Computed values

BiMgO$_{3}$(11$\bar{2}$0) in R$\bar{3}$, 11.1 Å film by LDA => CBM depth below vacuum 4.93 eV
Mo$_{2}$VCsO$_{8}$, (10$\bar{1}$0)-oriented film, about 15 Å thick, with W for the outermost Mo by HISS => net spin moment 0.17 μB/atom
CoPt3Ni4 in Cm, Ga substituting for Pt (site 3 of 3), 1 in 12 by r2SCAN => N(E) within ~0.4 eV of E$_{F}$ 0.925 states/eV per atom, electron spin polarization in an energy window around E$_{F}$ -64.23 %, total spin moment per cell 23.36 Bohr magnetons, largest local spin magnetic moment μ$_{spin}$ 2.118 Bohr magnetons
GaInAg$_{2}$Te$_{4}$(100) in I$\bar{4}$2m, 9.4 Å film by HISS => calculated band-gap energy 1.32 eV [measured: AgGa0.5In0.5Te2 (alloy, I-42d): band gap = 1.12 eV (film, 295 K, optical absorption edge)]
WNb$_{2}$Hf$_{2}$C$_{5}$ in R3m, B$_{C}$ (next to 3 Hf and 3 W), 1 in 20 by r2SCAN+D3(BJ)-ATM => substitution energy E$_{sub}$ 0.16 eV
Au in R-3m, neutral O interstitial, 27-atom cell by rVV10 (remark: doubtful) => N(E) within ~0.4 eV of E$_{F}$ 0.274 states/eV per atom
Au$_{5}$MgCa in I$\bar{4}$m2 by PET-OMAD-S (machine-learned potential) => K$_{0}$ 104 GPa
Ag$_{3}$RbBr$_{6}$ in P1, Cl$_{Br}$ (site 2 of 6), 16.7% Cl by LAK => calculated largest eigenvalue gap in the neighborhood of the Fermi level 2.516 eV, calculated energy gap between occupied and unoccupied states 0.029 eV
HgMgI$_{2}$(11$\bar{2}$0) in R$\bar{3}$m, 8.2 Å film by r2SCAN => mean nearest-neighbour (NN) spacing 2.893 Å, slab thickness d between the centres of the outermost atoms 8.076 Å, shortest interatomic contact 2.747 Å
RbGeF$_{2}$Cl(010) in P2$_{1}$/m, 9.0 Å film by HISS => CBM depth below vacuum 1.72 eV
AuPt$_{4}$Cu$_{4}$ in Imm2 by r2SCAN => N(E) within ~0.4 eV of E$_{F}$ 0.626 states/eV per atom, mixing enthalpy with respect to Immm Pt$_{8}$Au and Immm Cu$_{8}$Au -119.0 meV atom⁻¹
Al$_{5}$Cu$_{2}$CoRu in Imm2 by PET-OMat-S (machine-learned potential) (remark: without LO-TO splitting) => ω$_{max}$(Γ) 328 cm⁻¹
Ag$_{3}$SO$_{4}$F in P$\bar{4}$3m, Na$_{Ag}$, 1 in 12 by optB88-vdW (remark: doubtful: it includes the strain energy of another functional's geometry) => substitution energy E$_{sub}$ -3.47 eV
TiErSi(100) in P4/nmm, 4.0 Å film by r2SCAN => N(E) within ~0.2 eV of E$_{F}$ 1.850 states/eV per atom, electron spin polarization in an energy window around E$_{F}$ -69.92 %, largest local spin magnetic moment μ$_{spin}$ 2.883 Bohr magnetons
Ca$_{2}$Sr$_{3}$Sb$_{3}$ in P6$_{3}$/mcm, Sc$_{Ca}$, 1 in 8 by MS0 (remark: doubtful: it includes the strain energy of another functional's geometry) => substitution energy E$_{sub}$ 1.10 eV
PtNbGe(001) in Pnma, 15.0 Å film by TM => N(E) within ~0.2 eV of E$_{F}$ 0.627 states/eV per atom
Nb$_{3}$Te$_{2}$ in I4/mmm, S$_{Te}$, 1 in 10 by r2SCAN+D3(BJ) => substitution energy E$_{sub}$ -1.13 eV
Mg4YCu2 in R-3m, neutral Y-on-Mg antisite (4-fold site), 28-atom cell, from the pure elements by PBEsol => E$_{f}$ 0.53 eV
IrBaNaH$_{6}$ in F$\bar{4}$3m, Mn$_{Ir}$, 1 in 4 by MS0 => total spin moment per cell 2 Bohr magnetons, largest local spin magnetic moment μ$_{spin}$ 2.074 Bohr magnetons
FeCa$_{4}$O$_{5}$(100) in I4/m, 14.7 Å film by PBEsol => work function 1.69 eV
Zr3Pd4P4 in Immm by MVS => N(E) within ~0.4 eV of E$_{F}$ 0.356 states/eV per atom
RhLaAsF in P4/nmm by r2SCAN+SOC => volume 17.8 Å³/atom
Ni$_{7}$Ta in P$\bar{6}$m2, neutral N$_{i}$, 24-atom cell by PBEsol => N(E) within ~0.4 eV of E$_{F}$ 1.142 states/eV per atom
TbB$_{12}$(001) in Fm$\bar{3}$m, 7.4 Å film by PBEsol => E$_{surf}$ 3.98 J/m²
Fe$_{3}$LaGe$_{2}$ in P6$_{3}$/mmc, neutral N$_{i}$, 36-atom cell by r2SCAN (remark: doubtful) => total spin moment per cell 42.4 Bohr magnetons
AlCsH$_{2}$(100) in Cmcm, 14.8 Å film by r2SCAN => VBM depth below vacuum 2.25 eV
Sc4FeTe in C2/c, (001) surface, 10.1 Å film by PBEsol => N(E) within ~0.2 eV of E$_{F}$ 1.058 states/eV per atom
YRuSi in P4/nmm, Ti substituting for Ru, 1 in 8 by HSE06 => substitution energy E$_{sub}$ 1.73 eV
CoV$_{7}$(100) in I4/mmm, 8.2 Å film by PBEsol => work function 4.77 eV
V$_{2}$Co$_{2}$O$_{7}$(010) in C2/m, 8.5 Å film by HSE06 => CBM depth below vacuum 3.84 eV
KMgH$_{9}$C$_{2}$O$_{10}$ in P$\bar{1}$, neutral V$_{O}$ (site 4 of 5), 46-atom cell by PBEsol => average outward displacement of the defect's nearest neighbors -0.138 Å, largest atomic shift in the host crystal 0.226 Å
6H-SiC, Sn$_{C}$ (site 3 of 3), 1 in 24 by SevenNet-l3i5 (machine-learned potential) (remark: doubtful: the cell, or its vacuum, may be too small for this result) => substitution energy E$_{sub}$ 6.00 eV